{"compound": "YWC₂(001) surface", "space_group": "Pnma, no. 62", "method": "DFT (r2SCAN)", "WF [eV]": 4.4}
{"compound": "CaBe₂N₂", "space_group": "I4/mcm, no. 140", "method": "DFT (r2SCAN)", "mean atomic volume [Å^3/atom]": 10, "experiment": "volume 10.64 Å³/atom (diffraction)"}
{"compound": "Mn₈Co₁₃Sb₈", "space_group": "I4̄m2, no. 119", "method": "DFT (r2SCAN)", "modulus of rigidity (G) [GPa]": 82, "modulus of elasticity [GPa]": 208}
{"compound": "NaPt", "space_group": "P-6m2", "system": "face: (0 0 1)", "method": "DFT (r2SCAN)", "remark": "with most of the surface rearranged", "proportion of the equilibrium crystal habit covered by {0001} faces [%]": 10}
{"compound": "Ag₃In₄O₈", "space_group": "R3̄m, no. 166", "method": "DFT (r2SCAN)", "calculated density [g/cm³]": 6.45, "formation energy ΔEcp relative to the most competing phases [meV per atom]": 110, "electronic density of states at the Fermi level N(EF) [per eV per atom]": 0.34}
{"compound": "Nb5Ga3Al18", "space_group": "Cmmm", "method": "DFT (r2SCAN)", "modulus of rigidity (G) [GPa]": 95, "modulus of elasticity [GPa]": 228}
{"compound": "CsAuTe(011̄2) surface", "space_group": "R3̄, no. 148", "method": "r²SCAN+rVV10", "surface energy per unit area [J m⁻²]": 0.2}
{"compound": "MoSb2O8", "space_group": "P2/c", "method": "hybrid DFT (HSE06)", "theoretical minimum vertical gap between the valence and conduction bands [eV]": 3.41}
{"compound": "Tm₃AlO₆(123̄2) surface", "space_group": "R3̄, no. 148", "method": "DFT (r2SCAN)", "surface energy per unit area [J m⁻²]": 1.6}
{"compound": "Ti2PS2", "space_group": "R-3m", "method": "DFT (r2SCAN)", "mean atomic volume [Å^3/atom]": 18}
{"compound": "NaMn11Ge11O32(CO4)", "space_group": "P1", "method": "hybrid DFT (HSE06)", "heat of formation [eV atom⁻¹]": -1.8}
{"compound": "Th₂MoTc₂CoSi₄", "space_group": "Ibam, no. 72", "method": "DFT (r2SCAN)", "remark": "the magnetic order is undecided", "net magnetization [μB per atom]": 0.1}
{"compound": "Cu₂Ta₄O₁₁", "space_group": "P2₁/c, no. 14", "method": "DFT (r2SCAN)", "theoretical minimum vertical gap between the valence and conduction bands [eV]": 1.60, "theoretical E_gap with SO coupling [eV]": 1.52}
{"compound": "Rb₅Gd₂Sc₃O₁₀(100) surface", "space_group": "Cmcm, no. 63", "method": "r²SCAN+rVV10", "surface energy per unit area [J m⁻²]": 1.0}
{"compound": "Bi₂Mg₁₆Cd₇Te₂₃", "space_group": "P1, no. 1", "method": "HSEsol", "theoretical E_gap with SO coupling [eV]": 0.80, "formation energy ΔEcp relative to the most competing phases [meV per atom]": 59}
{"compound": "Ba₃NbVO₇(O₂)", "space_group": "P1, no. 1", "method": "DFT (r2SCAN)", "mean atomic volume [Å^3/atom]": 16}
{"compound": "Ir₂PtGe₇(112) surface", "space_group": "I4/mmm, no. 139", "method": "DFT (r2SCAN)", "WF [eV]": 4.7}
{"compound": "NaAgAl₂F₈", "space_group": "P2₁/m, no. 11", "method": "derived from HSE06, and from the study of self-trapping (r²SCAN, with the carrier's self-interaction removed), with any spin-orbit correction", "theoretical bandgap with any SOC correction, minus the depth of the hole polaron level [eV]": 1.64}
{"compound": "NaPd2PtSi2", "space_group": "Imm2", "method": "DFT (r2SCAN)", "heat of formation [eV atom⁻¹]": -0.7}
{"compound": "CsMn6Ni4As2", "space_group": "I4/mmm", "method": "DFT (r2SCAN)", "calculated density [g/cm³]": 6.20, "formation energy ΔEcp relative to the most competing phases [meV per atom]": 68, "cohesive energy [eV atom⁻¹]": 3.77, "electronic density of states at the Fermi level N(EF) [per eV per atom]": 0.51}
{"compound": "GaRhSe₃", "space_group": "R3m, no. 160", "method": "r²SCAN+rVV10", "mean atomic volume [Å^3/atom]": 22}
{"compound": "BiRuO₅", "space_group": "P1, no. 1", "method": "r²SCAN+rVV10", "energy barrier for interlayer sliding [meV/Å^2]": 5.45}
{"compound": "MgCd3Sb8Si2Br16", "space_group": "P-3m1", "method": "r²SCAN+rVV10", "mean atomic volume [Å^3/atom]": 33}
{"compound": "Bi₉Sc₆Ga₈IrO₃₆", "space_group": "P2, no. 3", "method": "DFT (r2SCAN)", "net magnetization [μB per atom]": 0.0}